DFT results

Compound; Space group; Case; observed; Method; Remark; Result
TiSi3O8; C222, No. 21; -; -; PW91; -; energy of mixing from TiO2 and SiO2 in the I41/amd structure 49.24 meV/atom
CaSrO2; P-6m2, No. 187; (11-20) surface, thickness t = 3.4 Å; -; PBE+D3(BJ); doubtful: it includes the strain energy of another functional's geometry; surface energy 1.0 J/m²
Mo4SSe7; Cm; sheet, 1 layer; -; r²SCAN+D3(BJ); -; hole mass (harmonic mean over directions) 0.598 m_e
MoTiN2; P-6m2, No. 187; (11-20) surface, thickness t = 4.3 Å; -; DFT-PBE; doubtful: it includes the strain energy of another functional's geometry; surface energy 2.8 J/m²
W2TiHfO8; P1, No. 1; -; -; PET-OMat-S (machine-learned potential); -; bulk modulus 207 GPa
Hf3SiO8; P-43m, No. 215; -; -; DFT (r2SCAN); -; "lattice constant a 4.979 Å; density 9.301 g/cm³; mean distance to the nearest neighbour 1.892 Å; mean distance from Hf to its 4 nearest neighbours 2.048 Å"
Ga2SiTe; P3m1, No. 156; (11-20) surface, thickness t = 8.3 Å; -; HSE06+D3(BJ); -; calculated smallest direct gap 1.515 eV
Mn3Fe3Ge2; Amm2; neutral C interstitial, 32-atom cell, from the pure elements; -; PET-OMat-S (machine-learned potential); -; formation energy 0.0 eV
NbSbO5; Cc, No. 9; neutral oxygen monovacancy (next to 1 Nb and 1 Sb), 28-atom supercell; -; DFT-PBE; -; "mean outward shift of the defect site's first shell of neighbours 0.072 Å; largest shift of a host atom 0.400 Å"
AlBaSi; P-6m2, No. 187; -; -; DFT (r2SCAN); -; "lattice constant a 4.302 Å; lattice constant c 5.211 Å; density 3.825 g/cm³; mean distance to the nearest neighbour 2.856 Å; shortest distance between two atoms 2.484 Å"
In; Im-3m, No. 229; (111) surface, thickness t = 14.3 Å; bulk In (I4/mmm): band gap = 0 eV (a metal, no gap); PBE+D3(BJ); -; calculated band gap 0.0 eV
GaN; -; neutral interstitial hydrogen atom, (0001) biaxial strain ε = +1%, 36-atom cell, N-rich limit; -; PET-MAD-S 1.6 (machine-learned potential); -; formation energy 1.2 eV
Al4Ga; -; (001)-oriented film, ≈12-Å-thick layer, film plane {311} in the underlying cubic frame, outermost Al exchanged for Tl; -; DFT-PBEsol; -; "mean distance to the nearest neighbour 2.826 Å; height between the outermost atoms 11.75 Å; distance from a replaced site to the nearest atom of the rest of the film 3.034 Å"
MgGeN2; R3m, No. 160; (11-20) surface, thickness t = 4.8 Å; MgGeN2 (Pna21): band gap = 4.28 eV (film, optical transmittance); HSE06@PBE; -; calculated band gap 1.8 eV
InSb; -; (110) film, about 9 Å thick, with As for the outermost Sb; -; HSE06@PBE; -; calculated smallest direct gap 0.943 eV
SnGeSeTe; R3m, No. 160; (11-20) surface, thickness t = 4.2 Å; -; PET-MAD-S 1.6 (machine-learned potential); -; surface energy 0.2 J/m²
Al3Co; Pm-3m, No. 221; aluminum-site gallium, 1 in every 24 substituted; -; DFT-PBEsol; -; "lattice constant a 3.762 Å; mean distance from the doped site to its 12 nearest neighbours 2.664 Å; change in volume per atom -0.048 %"
Rb3AuO2; R-3c; neutral O vacancy, 24-atom cell; -; DFT-PBE; -; "calculated widest gap near the Fermi level 1.448 eV; calculated gap between filled and empty levels 1.448 eV"
BiSb5Se3Te6; Cm, No. 8; -; -; DFT (r2SCAN); -; calculated smallest direct gap 0.251 eV
TaNb; Pm-3m; (110) surface, 7.0 Å film; -; RPBE; doubtful: it includes the strain energy of another functional's geometry; surface energy 2.0 J/m²
GaLuO3; C2/m, No. 12; (001) surface, thickness t = 6.0 Å; -; PBE+D3(BJ); doubtful: it includes the strain energy of another functional's geometry; surface energy 1.6 J/m²
A-type Gd2O3; -; (0001) surface, thickness t = 17.5 Å; -; rigid-ion Morse (force field); -; surface energy 0.6 J/m²
SiSSe; P3m1, No. 156; 2D form, N = 3 layers; -; MACE-MPA-0+D3(BJ) (machine-learned potential); -; cleavage energy 0.4 J/m²
Ti4ZrHf2N7; I4mm, No. 107; -; -; DFT (r2SCAN); -; density of states within about 0.4 eV of the Fermi level 0.373 states/eV per atom
rutile GeO2; P42/mnm; (100) surface, 6.6 Å film; bulk GeO2 (rutile, P42/mnm): band gap = 4.68 eV (10 K, optical absorption); HSE03; -; calculated smallest direct gap 3.965 eV
RuWP2; Pmn21, No. 31; -; -; DFT-PBE; -; density of states within about 0.4 eV of the Fermi level 0.611 states/eV per atom
NiPtGe2; Pmc21, No. 26; (010) surface, thickness t = 6.0 Å; -; DFT-PBEsol; -; surface energy 1.9 J/m²
TaYO4; P21, No. 4; (100) surface, thickness t = 5.1 Å; bulk TaYO4 (phase not stated): optical gap = 5.0 eV (luminescence excitation spectrum); HSE06@PBE; -; calculated band gap 4.7 eV
BiNa; -; (110)-oriented film, ≈14-Å-thick layer, film plane {100} in the underlying cubic frame, outermost Na exchanged for Cd; -; DFT (r2SCAN); -; work function 4.3 eV
HfZr2Si3N8; Pm; -; -; DFT-PBEsol; doubtful; hole mass (harmonic mean over directions) 1.708 m_e
L10 PtFe; -; (110) surface, thickness t = 7.6 Å; -; DFT-PBEsol; -; work function 5.1 eV
MoWN2; P63/mmc, No. 194; neutral nitrogen monovacancy, 32-atom supercell; -; DFT-PBE; -; density of states within about 0.4 eV of the Fermi level 0.399 states/eV per atom